Calculated properties

Crystal	Symmetry	Case	measured	Method	Remark	Result
InTe	Fm-3m	-	volume 29.22 Å³/atom (diffraction)	r2SCAN0	-	volume 29.8 Å³/atom
orthorhombic YFeO3	Pnma	-	-	PBEsol+U, on the crystal relaxed again in that	the highest of several in any direction	LO phonon at Γ 635 cm⁻¹
fergusonite LaNbO4	C2/c	-	optical gap 4.35 eV (from a fit that allows for excitons, at an unstated temperature, by diffuse reflectance, on a powder)	PBEsol	-	calculated band gap 3.63 eV
CsYZnSe₃	Cmcm	structure relaxed with r2SCAN+rVV10	band gap 2.29 eV ((001) face, optical)	G0W0@r2SCAN, plus r2SCAN's shift by spin-orbit coupling	-	calculated band gap 3.72 eV